When orthorhombic Fe<sub>2</sub>SiO<sub>4</sub> (Pnma, orthorhombic) is calculated with PBE0, the bulk modulus is 137 GPa. Measurements on it find a bulk modulus of 137.9 GPa (olivine, single crystal, 298 K, adiabatic, Hill average of single-crystal constants, resonance).
When δ-TaN (Fm-3m) is calculated with MS2, the enthalpy of formation is -0.87 eV atom⁻¹. When TaN (phase not stated) is measured, the formation enthalpy is -252 kJ/mol (298 K).
When monoclinic InSb<sub>2</sub>Se<sub>4</sub>Br (C2/m, monoclinic) is calculated with revPBE (remark: it relaxed far from the starting structure), the volume per atom is 43.1 A^3/atom. In experiments on it, the volume is 27.35 Å³/atom (293 K, diffraction).
We ran r2SCAN+rVV10 on Ruddlesden–Popper Sr3Ti2O7 (I4/mmm) and found that its volume per atom is 12.8 A^3/atom. As measured, Sr3Ti2O7 (I4/mmm) has a volume of 12.92 Å³/atom (diffraction).
When SeCl4 (C2/c) is calculated with optB88-vdW, the volume per atom is 26.6 A^3/atom. When it is measured, the volume is 27.18 Å³/atom (diffraction).
When monoclinic Na<sub>2</sub>In<sub>2</sub>GeS<sub>6</sub> (Cc, monoclinic) (structure relaxed with r2SCAN+rVV10) is calculated with G0W0@PBE, the theoretical minimum direct band gap is 3.74 eV. As measured, it has a band gap of 3.17 eV (powder, 298 K, UV-vis diffuse reflectance).
When monoclinic BiMnO<sub>3</sub> (C2/c, monoclinic) is calculated with RPBE, the net magnetization is 0.80 μB per atom. Experimentally, BiMnO3 (C2/c) has a saturation moment per atom of 0.72 μB (monoclinic perovskite).
When C14 ZrAl<sub>2</sub> (P6<sub>3</sub>/mmc, hexagonal) is calculated with r2SCAN, the enthalpy of formation is -0.61 eV atom⁻¹. When ZrAl2 (P63/mmc) is measured, the formation enthalpy is -168.9 kJ/mol, or -0.5835 eV/atom (C14 Laves, MgZn2 type (hP12), 298 K, solution calorimetry in liquid Al).
We ran PBE+U on rhodochrosite (MnCO3) (R-3c) and found that its G<sub>iso</sub> is 41.1 GPa, its orientation-averaged Young's modulus is 108 GPa, its Poisson's ratio (polycrystalline average) is 0.310, its C<sub>11</sub> is 187 GPa, its C<sub>12</sub> is 80.0 GPa and its C<sub>13</sub> is 61.8 GPa. Experimentally, it has a C11 of 224 GPa (Brillouin scattering), a C12 of 93 GPa (Brillouin scattering) and a C13 of 76 GPa (Brillouin scattering).
When MgO (Fm-3m) (on the r2SCAN structure) is calculated with r2SCAN0, the theoretical minimum direct band gap is 7.88 eV. In the lab, it shows a band gap of 7.8 eV.
We ran LAK on cubic ZrO<sub>2</sub> (remark: without LO-TO splitting) and found that its maximum zone-center phonon frequency (no LO-TO splitting) is 564 cm-1. In experiments on ZrO2 (monoclinic, P21/c), the highest zone-centre phonon is 757 cm⁻¹ (highest Raman-active mode, Raman spectroscopy).
When perovskite KZnF<sub>3</sub> is calculated with vdW-DF3-opt2, the volume per atom is 13.5 A^3/atom. Measurements on it find a volume of 13.29 Å³/atom (diffraction).